Computed values

With r2SCAN, we obtain for the Pd-Au-In compound Pd4Au4In (I4/mmm, no. 139) a shear elastic modulus of 36.5 GPa, a modulus of elasticity in tension of 102 GPa, a negative ratio of transverse to axial strain of 0.39, a D_calc of 14.8 g/cm^3, a bulk modulus of elasticity of 160 GPa and a universal anisotropic index of 1.4.
With r2SCAN, we obtain for Cs2WO4 (cesium tungsten oxide) (Pnma, no. 62) a shear elastic modulus of 6.1 GPa, a modulus of elasticity in tension of 16.6 GPa, a negative ratio of transverse to axial strain of 0.37, a D_calc of 5.19 g/cm^3, a bulk modulus of elasticity of 21.3 GPa and a universal anisotropic index of 6.4.
With r2SCAN, we obtain for Hf3Co8Pd (R3m) a shear elastic modulus of 59.2 GPa, a modulus of elasticity in tension of 160 GPa, a negative ratio of transverse to axial strain of 0.35, a D_calc of 11.6 g/cm^3, a bulk modulus of elasticity of 181 GPa and a universal anisotropic index of 0.40.
Calculations on Y3Sb2Te (P-3m1, no. 164) with r²SCAN+rVV10 yield a shear elastic modulus of 40.3 GPa, a modulus of elasticity in tension of 100 GPa, a negative ratio of transverse to axial strain of 0.24, a D_calc of 6.00 g/cm^3, a bulk modulus of elasticity of 65.5 GPa and a universal anisotropic index of 1.2.
With r2SCAN, we obtain for the Ca-Mg-Pd compound Ca3MgPd3 (Cmcm, no. 63) a shear elastic modulus of 24.2 GPa, a modulus of elasticity in tension of 63.4 GPa, a negative ratio of transverse to axial strain of 0.31, a D_calc of 4.79 g/cm^3, a bulk modulus of elasticity of 56.3 GPa and a universal anisotropic index of 0.17.
Calculations on Mo3Co3N (Fd-3m) with r2SCAN yield a shear elastic modulus of 106 GPa, a modulus of elasticity in tension of 280 GPa, a negative ratio of transverse to axial strain of 0.32, a D_calc of 9.52 g/cm^3, a bulk modulus of elasticity of 257 GPa and a universal anisotropic index of 0.06. Experimentally, it has a bulk modulus of 350 GPa (powder, X-ray diffraction in a diamond anvil cell).
With r2SCAN, we obtain for the Mn-Rh-Al compound MnRh3Al2 (P-3m1, no. 164) a shear elastic modulus of 111 GPa, a modulus of elasticity in tension of 281 GPa, a negative ratio of transverse to axial strain of 0.27, a D_calc of 8.58 g/cm^3, a bulk modulus of elasticity of 202 GPa and a universal anisotropic index of 0.06.
With r2SCAN, we obtain for the Hf-Zn-Al compound HfZnAl (P63/mmc, no. 194) a shear elastic modulus of 89.5 GPa, a modulus of elasticity in tension of 216 GPa, a negative ratio of transverse to axial strain of 0.21, a D_calc of 8.88 g/cm^3, a bulk modulus of elasticity of 123 GPa and a universal anisotropic index of 0.24.
Calculations on wurtzite-stannite Cu2ZnGeS4 (Pmn21, no. 31) with r2SCAN yield a shear elastic modulus of 37.2 GPa, a modulus of elasticity in tension of 97.0 GPa, a negative ratio of transverse to axial strain of 0.30, a D_calc of 4.41 g/cm^3, a bulk modulus of elasticity of 82.1 GPa and a universal anisotropic index of 0.26. Measurements on it find a density of 4.35 g/cm³ (orthorhombic).
Calculations on AlPSe2S2 (P1) with r²SCAN+rVV10 yield a shear elastic modulus of 17.4 GPa, a modulus of elasticity in tension of 43.0 GPa, a negative ratio of transverse to axial strain of 0.24, a D_calc of 3.23 g/cm^3, a bulk modulus of elasticity of 26.2 GPa and a universal anisotropic index of 2.9.
With r2SCAN, we obtain for the Ca-Mg-Cu compound Ca3Mg2Cu4 (C2/m, no. 12) a shear elastic modulus of 16.9 GPa, a modulus of elasticity in tension of 45.1 GPa, a negative ratio of transverse to axial strain of 0.33, a D_calc of 3.56 g/cm^3, a bulk modulus of elasticity of 44.0 GPa and a universal anisotropic index of 1.0.
With r2SCAN, we obtain for the La-Sc compound LaSc4 (I4/m, no. 87) a shear elastic modulus of 17.4 GPa, a modulus of elasticity in tension of 46.2 GPa, a negative ratio of transverse to axial strain of 0.33, a D_calc of 3.91 g/cm^3, a bulk modulus of elasticity of 45.1 GPa and a universal anisotropic index of 14.
With r2SCAN, we obtain for LaRhAsN (P4/nmm, no. 129) a shear elastic modulus of 69.9 GPa, a modulus of elasticity in tension of 181 GPa, a negative ratio of transverse to axial strain of 0.29, a D_calc of 8.04 g/cm^3, a bulk modulus of elasticity of 142 GPa and a universal anisotropic index of 0.26.
Calculations on the Sc-Hf-Nb compound ScHfNb (P4/nmm, no. 129) with r2SCAN yield a shear elastic modulus of 41.5 GPa, a modulus of elasticity in tension of 108 GPa, a negative ratio of transverse to axial strain of 0.30, a D_calc of 8.07 g/cm^3, a bulk modulus of elasticity of 90.7 GPa and a universal anisotropic index of 0.41.
Calculations on the Tm-Zn compound TmZn5 (P63/mmc, no. 194) with r2SCAN yield a shear elastic modulus of 51.7 GPa, a modulus of elasticity in tension of 131 GPa, a negative ratio of transverse to axial strain of 0.26, a D_calc of 8.43 g/cm^3, a bulk modulus of elasticity of 91.7 GPa and a universal anisotropic index of 0.08.
With r2SCAN, we obtain for CuGeO3 (P21/c) a shear elastic modulus of 73.8 GPa, a modulus of elasticity in tension of 195 GPa, a negative ratio of transverse to axial strain of 0.32, a D_calc of 5.99 g/cm^3, a bulk modulus of elasticity of 178 GPa and a universal anisotropic index of 0.36. When CuGeO3 (Pmma) is measured, the density is 5.11 g/cm³ and the bulk modulus is 40 GPa.
Calculations on MgZr6Te2 (magnesium zirconium telluride) (P-62m, no. 189) with r2SCAN yield a shear elastic modulus of 44.5 GPa, a modulus of elasticity in tension of 117 GPa, a negative ratio of transverse to axial strain of 0.31, a D_calc of 6.75 g/cm^3, a bulk modulus of elasticity of 103 GPa and a universal anisotropic index of 0.12.
With r2SCAN, we obtain for the Sr-Ag-Au compound SrAgAu (C2/m, no. 12) a shear elastic modulus of 20.2 GPa, a modulus of elasticity in tension of 53.9 GPa, a negative ratio of transverse to axial strain of 0.34, a D_calc of 8.70 g/cm^3, a bulk modulus of elasticity of 53.7 GPa and a universal anisotropic index of 0.56.
Calculations on TaPd2Cu2 (C2/m) with r2SCAN yield a shear elastic modulus of 71.8 GPa, a modulus of elasticity in tension of 193 GPa, a negative ratio of transverse to axial strain of 0.34, a D_calc of 12.4 g/cm^3, a bulk modulus of elasticity of 200 GPa and a universal anisotropic index of 1.3.
With r2SCAN, we obtain for Y3RhPd2 (Cmmm) a shear elastic modulus of 35.1 GPa, a modulus of elasticity in tension of 94.5 GPa, a negative ratio of transverse to axial strain of 0.35, a D_calc of 7.71 g/cm^3, a bulk modulus of elasticity of 102 GPa and a universal anisotropic index of 0.06.
Calculations on Ca2MgAsP (Cmc21, no. 36) with r2SCAN yield a shear elastic modulus of 32.3 GPa, a modulus of elasticity in tension of 79.3 GPa, a negative ratio of transverse to axial strain of 0.23, a D_calc of 2.88 g/cm^3, a bulk modulus of elasticity of 46.6 GPa and a universal anisotropic index of 0.66.
Calculations on Hf3RhN (Cmcm) with r2SCAN yield a shear elastic modulus of 90.3 GPa, a modulus of elasticity in tension of 234 GPa, a negative ratio of transverse to axial strain of 0.29, a D_calc of 13.4 g/cm^3, a bulk modulus of elasticity of 189 GPa and a universal anisotropic index of 0.24.
Calculations on the Ag-Au-Zn compound AgAu3Zn4 (R-3m, no. 166) with r2SCAN yield a shear elastic modulus of 23.3 GPa, a modulus of elasticity in tension of 65.8 GPa, a negative ratio of transverse to axial strain of 0.41, a D_calc of 12.8 g/cm^3, a bulk modulus of elasticity of 126 GPa and a universal anisotropic index of 9.2.
Calculations on Tb2Ru2O7 pyrochlore with r2SCAN yield a shear elastic modulus of 96.2 GPa, a modulus of elasticity in tension of 251 GPa, a negative ratio of transverse to axial strain of 0.30, a D_calc of 7.97 g/cm^3, a bulk modulus of elasticity of 212 GPa and a universal anisotropic index of 0.00.
With r2SCAN, we obtain for SrY2TiN4 (strontium yttrium titanium nitride) (Cmcm, no. 63) a shear elastic modulus of 71.9 GPa, a modulus of elasticity in tension of 183 GPa, a negative ratio of transverse to axial strain of 0.27, a D_calc of 5.00 g/cm^3, a bulk modulus of elasticity of 132 GPa and a universal anisotropic index of 0.66.
Calculations on SrRh2Zn2B (strontium rhodium zinc boride) (P4/mmm, no. 123) with r2SCAN yield a shear elastic modulus of 68.0 GPa, a modulus of elasticity in tension of 169 GPa, a negative ratio of transverse to axial strain of 0.24, a D_calc of 7.27 g/cm^3, a bulk modulus of elasticity of 105 GPa and a universal anisotropic index of 0.57.
With r²SCAN+rVV10, we obtain for C24H18Cl4Mn2N12 (P-1, no. 2) a shear elastic modulus of 4.7 GPa, a modulus of elasticity in tension of 12.9 GPa, a negative ratio of transverse to axial strain of 0.36, a D_calc of 1.76 g/cm^3, a bulk modulus of elasticity of 14.2 GPa and a universal anisotropic index of 2.6.
Calculations on RhIrP6 (C2/m) with r2SCAN yield a shear elastic modulus of 118 GPa, a modulus of elasticity in tension of 288 GPa, a negative ratio of transverse to axial strain of 0.22, a D_calc of 6.16 g/cm^3, a bulk modulus of elasticity of 172 GPa and a universal anisotropic index of 0.00.
Calculations on LaAgSn (P63mc) with r2SCAN yield a shear elastic modulus of 36.9 GPa, a modulus of elasticity in tension of 93.3 GPa, a negative ratio of transverse to axial strain of 0.26, a D_calc of 7.55 g/cm^3, a bulk modulus of elasticity of 63.0 GPa and a universal anisotropic index of 0.46.
With r²SCAN+rVV10, we obtain for C10H18N2O8Zn (P21/c, no. 14) a shear elastic modulus of 9.7 GPa, a modulus of elasticity in tension of 25.1 GPa, a negative ratio of transverse to axial strain of 0.29, a D_calc of 1.70 g/cm^3, a bulk modulus of elasticity of 19.0 GPa and a universal anisotropic index of 0.93.
With r²SCAN+U, we obtain for MnIn3O6 (manganese indium oxide) (R-3, no. 148) a shear elastic modulus of 64.8 GPa, a modulus of elasticity in tension of 172 GPa, a negative ratio of transverse to axial strain of 0.33, a D_calc of 6.60 g/cm^3, a bulk modulus of elasticity of 165 GPa and a universal anisotropic index of 0.30.
With r²SCAN+rVV10, we obtain for C11H9N5S (P-1) a shear elastic modulus of 7.0 GPa, a modulus of elasticity in tension of 18.2 GPa, a negative ratio of transverse to axial strain of 0.30, a D_calc of 1.46 g/cm^3, a bulk modulus of elasticity of 10.5 GPa and a universal anisotropic index of 12.